First-principles data

barium gold bismuth phosphide Ba4Au2BiP (Pmmm), shear strain of +1.12% between the [001] and [010] directions by hybrid DFT (HSE06) => theoretical direct band gap 0.925 eV, strain energy 0.227 meV per atom, shearing stress 0.185 GPa
CO2 (Pbcn) by r2SCAN+D3(BJ) (remark: doubtful: two programs disagree under rVV10) => mean atomic volume 14.3 Å^3/atom [experiment: CO2 (Pa-3): volume = 14.82 Å³/atom (150 K, diffraction)]
Sr5N2Se2 (C2/m), -3% (001) biaxial strain by DFT (r2SCAN) => mean atomic volume 25.6 Å^3/atom
WHfSiGe (P21/m), using the HfTiSiGe cell parameters by DFT (r2SCAN) => average nearest-neighbor distance ⟨d_NN⟩ 2.543 angstrom, mean distance between the tungsten site and the 7 closest atoms 2.653 angstrom
manganese phosphide Mn2P (P63/mmc) by hybrid DFT (HSE06) => frequency of the lowest Γ-point optical mode (negative values denote imaginary frequencies) 119.3 cm⁻¹
Sr-Mg-Zn-In compound SrMgZn2In2 (P-3m1) by DFT (PBEsol) => density of states within about 0.2 eV of the Fermi energy 0.399 states/eV per atom
Ni-Ag-Sn compound Ni2AgSn6 (C2/m), +0.75% (001) biaxial strain by PET-MAD-S 1.6 (machine-learned potential) => mean atomic volume 21.7 Å^3/atom
MAX-phase GaTi2C by PBEsol+DMFT => maximum long-time d-shell magnetic moment in the paramagnetic phase 0.084 μB, largest instantaneous d-shell magnetic moment 1.549 μB, mass enhancement factor 1.106
tetragonal Zn3P2, under uniaxial strain of -1.2% in the [001] direction by DFT (LDA) => theoretical energy gap 0.18 eV [experiment: unstrained Zn3P2 (tetragonal, P42/nmc): band gap = 1.5 eV (direct)]
SnGe12Pb3 (Pm) by SCAN => density of states within about 0.4 eV of the Fermi energy 0.103 states/eV per atom
NiSi2P3 (Imm2) by DFT (r2SCAN) => longest Si bond length in the first coordination shell 2.271 angstrom
gold tin antimonide AuSnSb (C2) by DFT (PBEsol) => mean atomic volume 27.4 Å^3/atom
C22H12O4 (P-1) by DD-RSH-CAM => theoretical direct band gap 4.097 eV
gupeiite (Fe3Si), under uniaxial strain of -3% in the [111] direction by DFT (PBEsol) => theoretical energy gap 0.00 eV [experiment: unstrained Fe3Si (Fm-3m): band gap = 0 eV (metallic, no gap)]
Pd-Al compound Pd7Al (I4/mmm), +1.6% (001) biaxial strain by DFT (r2SCAN) (remark: doubtful) => strain energy 3.141 meV per atom
ordered Ga0.5Al0.5P (P3m1) by DFT (PBEsol) => electron band mass 0.27 m₀
bcc SF6, at 4 GPa by DFT (LDA) (remark: doubtful: the pseudopotential, basis or grid may have caused an error) => mean atomic volume 11.0 Å^3/atom [experiment: SF6 (C2/m) at ambient pressure: volume = 12.64 Å³/atom (diffraction)]
ferberite (WFeO4) (P2/c), +1.5% (001) biaxial strain by MVS => reflectivity R(λ = 589 nm) 11.21 %, RI at 589 nm 1.985, k (589 nm) 0.179, RI at 193 nm 1.788, k (193 nm) 1.254 [experiment: unstrained WFeO4 (ferberite, P2/c): refractive index = 2.25 (at 589 nm, single value listed)]
γ-TiCu (P4/nmm), +2.25% shear strain between [001] and [100] by DFT (LDA) => density of states within about 0.2 eV of the Fermi energy 0.582 states/eV per atom, Fermi-surface average of v_F 4.018 10⁵ m/s, strain energy 2.151 meV per atom, shearing stress 2.257 GPa
Sc-Fe-Sn compound Sc3FeSn (Pm-3m) by DFT (PBEsol) => mean atomic volume 21.2 Å^3/atom
β-MoSi2 (P6222), +1.6% biaxial strain in the (10-10) plane, other dimensions held by DFT (r2SCAN) => strain energy 11.40 meV per atom, direction-averaged in-plane stress σ_ip (positive for tension) 8.431 GPa
LiLa2RuO6 (P21/c), +2.4% biaxial strain in the (001) plane by DFT (PBEsol) (remark: doubtful: the gap is so narrow that the bands may be inverted) => electron band mass 1.45 m₀
Sb2Si3S9 (P63/m), +1% biaxial strain in the (0001) plane by rev-vdW-DF2 => electron band mass 0.84 m₀
C5FeO5 (C2/c), at 6 GPa by HSE06+D3 (remark: doubtful) => directional harmonic mean hole mass ⟨1/m_h*⟩⁻¹ 4.849 m₀
L12 Pt3Mn (Pm-3m), uudd state by DFT (r2SCAN) => magnetic moment 0.00 μB/atom [experiment: Pt3Mn (Cu3Au type, Pm-3m): saturation moment per atom = 1.03 μB (77 K)]
Sn-Ni-Au-In compound SnNi3Au3In3 (P3m1) by DFT (r2SCAN) => density of states within about 0.2 eV of the Fermi energy 0.452 states/eV per atom
NbTi4CN4 (R3m) by BEEF-vdW => density of states within about 0.2 eV of the Fermi energy 0.414 states/eV per atom
rubidium cobalt selenide RbCoSe2 (C2/c) by DFT (PBEsol) => mean atomic volume 26.2 Å^3/atom
barium aluminum zirconium oxide BaAl2ZrO6 (R32), at 12 GPa by DFT (r2SCAN) => mean atomic volume 10.2 Å^3/atom
Sr2ScNbO6 (C2/m) by hybrid DFT (HSE06) => formation enthalpy -3.30 eV per atom
zirconium sulfide ZrS2 (Pca21) by r2SCAN0 => theoretical energy gap 2.58 eV [experiment: ZrS2 (phase not stated): band gap = 1.68 eV (indirect)]
ScGe2BiTe5 (P3m1) by r2SCAN+rVV10 => mean atomic volume 29.7 Å^3/atom